Benchmark for Y2Be2GeO7 (P-421m)

### Volume
| source | value | notes |
|---|---|---|
| r2SCAN | 10.9 Å³/atom | calculated |
| experiment | 10.94 Å³/atom | diffraction |